- NaTa(BO3)2 in R-3: DD-r²SCANH with spin-orbit coupling theoretical band gap Eg 7.4 eV
- orthorhombic PbO₂H₂ in Pna2₁: HSE06 theoretical band gap Eg 4.7 eV
- hexagonal Ga₃CoGd₂ in P6/mmm: r2SCAN theoretical band gap Eg 0.0 eV
- orthorhombic Ni₂AgKF₆ in Pmn2₁: r²SCAN+U theoretical band gap Eg 3.4 eV
- monoclinic TaYCa₂O₆ in P2₁/c: PBE theoretical band gap Eg 4.1 eV
- orthorhombic TiMnNaI₇ in Cmc2₁: PBE theoretical band gap Eg 0.9 eV
- tetragonal BaICl in P4/nmm: G0W0 with spin-orbit coupling theoretical band gap Eg 5.6 eV
- Hf4N5 in I4/m: r2SCAN theoretical band gap Eg 0.0 eV
- α-CdSO4 in Pmn21: r2SCAN theoretical band gap Eg 4.0 eV
- β-LiAsSe₂: HSE06 theoretical band gap Eg 1.3 eV; vs lab value: band gap = 1.11 eV (powder)
- CaLaVTcO6 in Pc: r²SCAN+U theoretical band gap Eg 0.9 eV
- orthorhombic Li₄BeO₄ in Cmcm: HSE06 theoretical band gap Eg 5.5 eV
- smithsonite (ZnCO3) in R-3c: DD-r²SCANH with spin-orbit coupling theoretical band gap Eg 7.7 eV
- cubic YLiRb₂F₆ in Fm3̄m: DD-r²SCANH with spin-orbit coupling theoretical band gap Eg 12.8 eV
- hexagonal TlYLi in P6₃/mmc: r2SCAN theoretical band gap Eg 0.0 eV
- orthorhombic Bi₂CdSr₂ in Cmc2₁: HSE06 theoretical band gap Eg 0.5 eV
- cubic TaLi₃S₄ in P4̄3m: HSE06 theoretical band gap Eg 4.2 eV
- rhombohedral ZrCaO₃ in R3̄: HSE06 theoretical band gap Eg 6.6 eV
- hexagonal ZnSrSi₂N₄ in P6₃22: HSE06 theoretical band gap Eg 3.2 eV
- tetragonal TaGdSr₂O₆ in I4/m: HSE06 theoretical band gap Eg 5.2 eV
- tetragonal GaNiLiF₆ in P4₂nm: r2SCAN theoretical band gap Eg 3.4 eV
- MgZnP4 in Pc: r²SCANh theoretical band gap Eg 2.1 eV
- Lu2Ni11Si6 in R-3m, no spin: r2SCAN theoretical band gap Eg 0.0 eV
- Ba2Ni3N2 in Cmce: r2SCAN theoretical band gap Eg 0.0 eV